First-principles data

- tetragonal BaCaF₂Br₂ (P4mm): DFT (LDA) (remark: doubtful: it includes the strain energy of another functional's geometry) formation enthalpy -3.32 eV per atom
- tetragonal Zn₂LaSi₂ (zinc lanthanum silicide) (P4/mmm): SCAN+rVV10 formation enthalpy -0.40 eV per atom
- orthorhombic Ga₃AlAsP₃ (Pmm2): PET-MAD-S 1.6 (machine-learned potential) formation enthalpy -0.54 eV per atom
- orthorhombic Sc₂Pd₂AgAu intermetallic (Amm2): DFT-PBEsol formation enthalpy -0.73 eV per atom
- rhombohedral CaLa₂TiO₆ (calcium lanthanum titanium oxide) (R3̄): DFT-r2SCAN formation enthalpy -3.56 eV per atom
- orthorhombic Rb₂PdTeSe (Imm2): r²SCAN+D3(BJ)-ATM formation enthalpy -0.99 eV per atom
- Nb5VSn2 (P-4m2): PET-OMAD-S (machine-learned potential) formation enthalpy -0.17 eV per atom
- rhombohedral Ga₅N₂As₂Sb (R3m): DFT-r2SCAN formation enthalpy -0.06 eV per atom
- triclinic Zn₃CdBi₂P₂N₈ (P1): DFT-PBEsol formation enthalpy -0.13 eV per atom
- orthorhombic Zr₂Ti₂SiGe (Imma): MS1 (remark: doubtful: it includes the strain energy of another functional's geometry) formation enthalpy -0.76 eV per atom
- Be2SnSiAs4 (I-4): r²SCAN+rVV10 formation enthalpy -0.26 eV per atom
- monoclinic C₂BiO₃ (C2/m): r²SCAN+D4 (remark: doubtful: it includes the strain energy of another functional's geometry) formation enthalpy -0.93 eV per atom
- triclinic Hg₂InAlF₄ (mercury indium aluminum fluoride) (P1): DFT-PBEsol formation enthalpy -2.02 eV per atom
- KSr2InBr6 (R3): rMS-RPBEl formation enthalpy -1.78 eV per atom
- orthorhombic LiSb₃O₄Cl₂ (Amm2): MACE-MPA-0 (machine-learned potential) formation enthalpy -1.53 eV per atom
- rhombohedral AlSiSe (R3̄m): DFT (LDA) formation enthalpy -0.50 eV per atom
- CaPbCl4 (P4/mmm): DFT (LDA) formation enthalpy -1.97 eV per atom
- rhombohedral cadmium cyanamide (R3̄m): optB88-vdW (remark: doubtful: it includes the strain energy of another functional's geometry) formation enthalpy -0.06 eV per atom
- Ag7Sn (Fm-3m): rVV10 formation enthalpy 0.00 eV per atom
- trigonal ZrSn₂S₅Se (P3m1): HSE06+D3(BJ) formation enthalpy -1.00 eV per atom
- rhombohedral vanadium diboride (R3̄m): BEEF-vdW formation enthalpy -0.63 eV per atom; vs measured: VB2 (P6/mmm): formation enthalpy = -203.76 kJ/mol (298 K)
- LiNbO3 (P4mm): DFT-PBEsol formation enthalpy -2.60 eV per atom; vs measured: LiNbO3 (rhombohedral, R3c): formation enthalpy = -1342 kJ/mol (powder, 298 K, oxide melt solution calorimetry with thermochemical cycle)
- orthorhombic Ti₃Pb intermetallic (Cmcm): DFT-PBEsol formation enthalpy -0.12 eV per atom
- rhombohedral ZnCrF₆ (zinc chromium fluoride) (R3̄): vdW-DF-C09 (remark: doubtful: it includes the strain energy of another functional's geometry) formation enthalpy -2.49 eV per atom
- tetragonal FrSr₂F₅ (francium strontium fluoride) (I4/mmm): DFT-PBEsol formation enthalpy -3.46 eV per atom
- triclinic ZnGa₂STe₂Se (P1): PBEsol+D3(BJ) formation enthalpy -0.45 eV per atom
- hexagonal YLaNi₄Ga₂ intermetallic (P6̄m2): DFT-PBEsol formation enthalpy -0.54 eV per atom
- hexagonal MgCuAl intermetallic (P6̄2m): DFT-HSE06 formation enthalpy -0.13 eV per atom
- Ga3AlAs4 (P3m1): DFT-r2SCAN formation enthalpy -0.49 eV per atom
- Ti2AlRh (P4/mmm): DFT-PBEsol formation enthalpy -0.57 eV per atom
- TaWSi2As2 (P4mm): r²SCAN+SOC formation enthalpy -0.30 eV per atom
- Hg4S3Te (Amm2): BEEF-vdW formation enthalpy -0.02 eV per atom